DFT results

CHfN₂Ti₂ (space group I4/mmm) was studied in DFT (PBEsol), where its cell length a equals 3.099 Å, its unit-cell parameter c equals 12.93 Å, its theoretical density equals 8.404 g/cm^3 and its ⟨d_NN⟩ equals 2.108 Å.
AlN₂Sc (space group P3m1) ((0001) biaxial strain, ε = +2.4%) was studied in DFT (PBEsol), where its cell length a equals 3.406 Å, its unit-cell parameter c equals 4.859 Å, its theoretical density equals 3.401 g/cm^3, its ⟨d_NN⟩ equals 1.950 Å, its minimum first-shell distance around N equals 1.891 Å and its distance from nitrogen to the furthest atom in its first coordination sphere equals 2.154 Å.
AgCd (space group Pm-3m) (at 3 GPa) was studied in DFT (PBEsol), where its cell length a equals 3.276 Å, its theoretical density equals 10.41 g/cm^3, its ⟨d_NN⟩ equals 2.837 Å, its minimum first-shell distance around Ag equals 2.837 Å, its distance from silver to the furthest atom in its first coordination sphere equals 2.837 Å and its relative volume change equals -2.816 %. When AgCd (CsCl type (B2), Pm-3m) at ambient pressure is measured, a = 3.34 Å.
BGaNP (space group P3m1) ((0001) biaxial strain, ε = +2.4%) was studied in DFT (PBEsol), where its cell length a equals 3.256 Å, its unit-cell parameter c equals 5.324 Å, its theoretical density equals 4.264 g/cm^3, its ⟨d_NN⟩ equals 1.792 Å, its minimum first-shell distance around B equals 1.578 Å and its distance from boron to the furthest atom in its first coordination sphere equals 1.578 Å.
Within DFT (r2SCAN), WMoN2 (space group P3m1) is found to have a cell length a of 2.921 Å, a unit-cell parameter c of 6.331 Å, a theoretical density of 10.93 g/cm^3 and a ⟨d_NN⟩ of 1.983 Å.
TeZn (space group F4̄3m) was studied in DFT (PBEsol), where its cell length a equals 6.071 Å, its theoretical density equals 5.728 g/cm^3, its ⟨d_NN⟩ equals 2.629 Å and its average distance between Te and its 4 nearest neighbours equals 2.629 Å. In the lab, it shows a = 6.09 Å (zincblende, 300 K) and a density of 5.7 g/cm³ (300 K).
periclase (MgO) was studied in DFT (PBEsol), where its cell length a equals 4.210 Å, its theoretical density equals 3.588 g/cm^3, its ⟨d_NN⟩ equals 2.105 Å, its minimum first-shell distance around O equals 2.105 Å and its distance from oxygen to the furthest atom in its first coordination sphere equals 2.105 Å. Measurements on MgO (Fm-3m) find a = 4.213 Å (face-centred cubic) and a density of 3.57 g/cm³ (periclase).
wurtzite BP (space group P63mc) (-1% biaxial strain in the (0001) plane) was studied in DFT (PBEsol), where its cell length a equals 3.148 Å, its unit-cell parameter c equals 5.282 Å, its theoretical density equals 3.062 g/cm^3, its ⟨d_NN⟩ equals 1.937 Å, its minimum first-shell distance around B equals 1.937 Å and its distance from boron to the furthest atom in its first coordination sphere equals 1.970 Å. Experiment gives unstrained BP (sphalerite, F-43m) a density of 2.97 g/cm³ (theoretical (X-ray) density).
InGaN2 (space group R-3m) (+1% uniaxial strain along [0001]) was studied in DFT (PBEsol), where its cell length a equals 3.128 Å, its unit-cell parameter c equals 15.58 Å, its theoretical density equals 8.020 g/cm^3, its ⟨d_NN⟩ equals 2.191 Å, its minimum first-shell distance around In equals 2.297 Å and its distance from indium to the furthest atom in its first coordination sphere equals 2.297 Å.
face-centered cubic Ir (at p = 12 GPa) was studied in DFT (PBEsol), where its cell length a equals 3.798 Å, its theoretical density equals 23.31 g/cm^3, its ⟨d_NN⟩ equals 2.686 Å, its minimum first-shell distance around Ir equals 2.686 Å, its distance from iridium to the furthest atom in its first coordination sphere equals 2.686 Å and its relative volume change equals -2.829 %. In experiments on Ir (Fm-3m) at ambient pressure, a = 3.839 Å (293 K). In experiments on Ir (ccp, Fm-3m) at ambient pressure, the density is 22.65 g/cm³ (293 K).
zinc-blende AlAs (space group F-43m) was studied in DFT (PBEsol), where its cell length a equals 5.674 Å, its theoretical density equals 3.706 g/cm^3, its ⟨d_NN⟩ equals 2.457 Å, its minimum first-shell distance around Al equals 2.457 Å and its distance from aluminum to the furthest atom in its first coordination sphere equals 2.457 Å. Experimentally, it has a = 5.66 Å (cubic, single crystal, 300 K) and a density of 3.76 g/cm³ (cubic, 300 K).
AlBP₂ (space group R3m) (ε_[0001] = +0.8%, uniaxial) was studied in DFT (PBEsol), where its cell length a equals 3.498 Å, its unit-cell parameter c equals 17.99 Å, its theoretical density equals 2.607 g/cm^3, its ⟨d_NN⟩ equals 2.080 Å, its minimum first-shell distance around B equals 1.973 Å and its distance from boron to the furthest atom in its first coordination sphere equals 2.110 Å.
Within DFT (PBEsol), CdO (space group Fm3̄m) ((111) biaxial strain, ε = -0.75%) is found to have a cell length a of 4.680 Å, a theoretical density of 8.324 g/cm^3, a ⟨d_NN⟩ of 2.340 Å, a minimum first-shell distance around Cd of 2.340 Å, a distance from cadmium to the furthest atom in its first coordination sphere of 2.340 Å and a (111) out-of-plane strain of 0.820 %. When unstrained CdO (Fm-3m) is measured, a = 4.694 Å (298 K). When unstrained CdO (cubic, Fm-3m) is measured, the density is 8150 kg/m³ (298 K).
Within DFT (PBEsol), MgGeN2 (space group R3m) (+1.5% biaxial strain in the (0001) plane) is found to have a cell length a of 3.248 Å, a unit-cell parameter c of 16.11 Å, a theoretical density of 4.231 g/cm^3, a ⟨d_NN⟩ of 1.888 Å and a (0001) out-of-plane strain of -0.587 %. Experiment gives unstrained MgGeN2 (Pna21) a density of 4.41 g/cm³ (X-ray density, X-ray powder diffraction).
AgCl₆Cs₂Sb double perovskite (space group Fm3̄m) was studied in DFT (r2SCAN), where its cell length a equals 10.69 Å, its theoretical density equals 3.846 g/cm^3, its ⟨d_NN⟩ equals 2.881 Å, its minimum first-shell distance around Ag equals 2.697 Å and its distance from silver to the furthest atom in its first coordination sphere equals 2.697 Å. Measurements on it find a = 10.713 Å (powder X-ray diffraction).
Within DFT (PBEsol), CsK₂Sb (space group Fm3̄m) (at p = 6 GPa) is found to have a cell length a of 7.886 Å, a theoretical density of 4.509 g/cm^3, a ⟨d_NN⟩ of 3.415 Å, a minimum first-shell distance around K of 3.415 Å, a distance from potassium to the furthest atom in its first coordination sphere of 3.415 Å and a relative volume change of -21.65 %. In experiments on CsK2Sb (DO3 type, cubic, Fm-3m) at ambient pressure, a = 8.61 Å.
Within DFT (PBEsol), zinc blende HgSe (space group F4̄3m) is found to have a cell length a of 6.146 Å, a ⟨d_NN⟩ of 2.661 Å and an average distance between Se and its 4 nearest neighbours of 2.661 Å. When it is measured, a = 6.084 Å (cubic).
InN₃ScY (space group P3m1) was studied in DFT (PBEsol), where its cell length a equals 3.319 Å, its unit-cell parameter c equals 7.942 Å, its theoretical density equals 6.371 g/cm^3 and its ⟨d_NN⟩ equals 2.304 Å.
Within DFT (PBEsol), CsNaS (space group P4/nmm) (at p = 1.5 GPa) is found to have a cell length a of 4.652 Å, a unit-cell parameter c of 7.680 Å, a theoretical density of 3.756 g/cm^3, a ⟨d_NN⟩ of 2.999 Å, a minimum first-shell distance around Na of 2.779 Å and a distance from sodium to the furthest atom in its first coordination sphere of 2.779 Å. In the lab, CsNaS (P4/nmm) at ambient pressure shows a = 4.821, c = 7.856 Å (diffraction).
Within DFT (r2SCAN), CdS₂Zn (space group P4̄m2) is found to have a cell length a of 3.956 Å, a unit-cell parameter c of 5.710 Å, a theoretical density of 4.494 g/cm^3 and a ⟨d_NN⟩ of 2.398 Å.
AlBN₂ (space group P3m1) was studied in DFT (PBEsol), where its cell length a equals 2.851 Å, its unit-cell parameter c equals 4.669 Å, its theoretical density equals 3.324 g/cm^3, its ⟨d_NN⟩ equals 1.641 Å, its minimum first-shell distance around N equals 1.518 Å and its distance from nitrogen to the furthest atom in its first coordination sphere equals 1.891 Å.
Within DFT (PBEsol), zinc blende CdS is found to have a cell length a of 5.833 Å, a theoretical density of 4.836 g/cm^3, a ⟨d_NN⟩ of 2.526 Å and an average distance between S and its 4 nearest neighbours of 2.526 Å. When it is measured, a = 5.82 Å (cubic, X-ray diffraction) and the density is 4.82 g/cm³ (cubic).
Li (space group Im3̄m) ((111) biaxial strain, ε = -0.75%) was studied in DFT (PBEsol), where its cell length a equals 3.423 Å, its theoretical density equals 0.575 g/cm^3, its ⟨d_NN⟩ equals 2.956 Å, its minimum first-shell distance around Li equals 2.956 Å, its distance from lithium to the furthest atom in its first coordination sphere equals 2.988 Å and its (111) out-of-plane strain equals 0.481 %. Experiment gives unstrained Li (bcc, Im-3m) a = 3.49 Å and a density of 0.53 g/cm³ (298 K).
InAlO3 (space group R3m) (+1.2% biaxial strain in the (0001) plane) was studied in DFT (PBEsol), where its cell length a equals 3.281 Å, its unit-cell parameter c equals 17.75 Å, its theoretical density equals 5.711 g/cm^3, its ⟨d_NN⟩ equals 1.941 Å, its minimum first-shell distance around In equals 2.166 Å and its distance from indium to the furthest atom in its first coordination sphere equals 2.191 Å.